Crystal	Symmetry	System	Method	Computed band gap [eV]	measured
Rh₄Y₃CeP₄	C2	-1% biaxial strain in the (001) plane	HSE06	0.00	-
α-bismuth telluride	-	+2.4% uniaxial strain along [0001]	LDA	0.48	unstrained Bi2Te3 (rhombohedral tetradymite, R-3m): band gap 0.17 eV